trigonal In2AsSb [P3m1, no. 156]; PET-MAD-S 1.6 (machine-learned potential); volume 31.6 Å³/atom
orthorhombic Pt2NiAg2Cu7 [Pmmm, no. 47]; EAM (force field); volume 12.9 Å³/atom
InAlN2 [P3m1], -2% biaxial strain in the (10-10) plane; DFT-PBEsol; volume 12.6 Å³/atom
rhombohedral Co2PdNi2 [R-3m, no. 166], at 5 GPa; MACE-MPA-0 (machine-learned potential); volume 11.7 Å³/atom
Ti3Nb3Al2C4 [P-3m1], +2% biaxial strain in the (0001) plane; DFT-r2SCAN; volume 13.5 Å³/atom
zinc-blende ZnS [F-43m], -1% biaxial strain in the (001) plane; DFT-PBEsol; volume 19.0 Å³/atom [experiment: unstrained ZnS (F-43m): volume 19.78 Å³/atom (diffraction)]
fcc CrH2; DFT-r2SCAN (remark: not the ground state; doubtful); volume 6.8 Å³/atom
trigonal NbWSe2Te2 [P3m1, no. 156]; DFT (LDA); volume 22.3 Å³/atom